DFT results

- β-lead(II) oxide (Pbcm, orthorhombic), +2% uniaxial strain along [010]: rev-vdW-DF2 mean atomic volume 19.9 A^3/atom [experiment: unstrained PbO (Pbcm): volume = 19.08 Å³/atom (diffraction)]
- Cu$_{2}$LaNaI$_{6}$ (R-3, rhombohedral): r²SCAN mean atomic volume 38.7 A^3/atom
- Hf3NbRh12 (Im-3m), at 2 GPa: r²SCAN mean atomic volume 14.7 A^3/atom
- Ti2MnPt2CuAl2 (P-4m2): MS1 mean atomic volume 13.9 A^3/atom
- cubic perovskite NbBaO$_{3}$, +1% biaxial strain in the (111) plane: SCAN+rVV10 mean atomic volume 13.8 A^3/atom [experiment: unstrained NbBaO3 (Pm-3m): volume = 13.18 Å³/atom (diffraction)]
- GaHgAg$_{6}$ (P4/mmm, tetragonal): r²SCAN mean atomic volume 17.6 A^3/atom
- C$_{5}$H$_{11}$NO$_{2}$ (P2$_{1}$/c, monoclinic), at 6 GPa: r2SCAN+D3(BJ) mean atomic volume 6.5 A^3/atom [experiment: C5H11NO2 (P21/c) at ambient pressure: volume = 8.79 Å³/atom (100 K, diffraction)]
- NbCa$_{2}$O$_{4}$ (I4/mmm, tetragonal): GGA-PBEsol mean atomic volume 13.3 A^3/atom